Calculated properties

Formula  Symmetry  Case  Method  Remark  Result  lab value
ZnWO4 (zinc tungsten oxide)  P2/c, no. 13  +2% strain along the [010] axis, no transverse cell relaxation  MACE-MPA-0+D3(BJ) (machine-learned potential)  without LO-TO splitting  highest zone-center phonon 845 cm⁻¹  unstrained ZnWO4 (wolframite, P2/c): highest zone-centre phonon = 906.9 cm⁻¹ (highest Raman-active mode (Ag); infrared modes not listed, Raman spectroscopy)
AgCuSc2S4 (silver copper scandium sulfide)  I-42m, no. 121  -  DFT (PBEsol)  -  bulk modulus 72 GPa  -
ZrVB4 (zirconium vanadium boride)  P6/mmm, no. 191  1/1 SL  DFT (PBEsol)  doubtful: two programs disagree under PBEsol  resistivity from phonons at 300 K (in the basal plane) 7.414 μΩ cm  -
Cd3Zn4Se7 (cadmium zinc selenide)  R3m, no. 160  +2% isotropic strain within the (0001) plane  HSE06 hybrid DFT  -  lattice constant a 4.239 Å; lattice constant c 70.88 Å; density 5.201 g/cm³; mean distance to the nearest neighbour 2.527 Å; shortest distance from Cd to its first shell of neighbours 2.630 Å; longest distance from Cd to its first shell of neighbours 2.655 Å  -
Al4In2N3Sb3  P3m1, no. 156  -  HSE06 hybrid DFT  doubtful: it includes the strain energy of another functional's geometry  formation energy 0.00 eV per atom  -
SrCuBiTe3 (strontium copper bismuth telluride)  P2_1/m, no. 11  -  DFT (PBEsol)  -  shear modulus (Hill average) 17.91 GPa; Young's modulus (Hill average) 45.88 GPa; Poisson's ratio (Hill average) 0.281; longitudinal speed of sound in a polycrystal 2.965 km/s; transverse speed of sound in a polycrystal 1.637 km/s  -
wurtzite ZnTe  P63mc  -  HSE06 hybrid DFT  -  volume 29.0 Å³ per atom  volume = 27.59 Å³/atom (diffraction)
Al4As2NP  R3m, no. 160  -  GFN1-xTB (tight binding)  without LO-TO splitting  highest zone-center phonon 545 cm⁻¹  -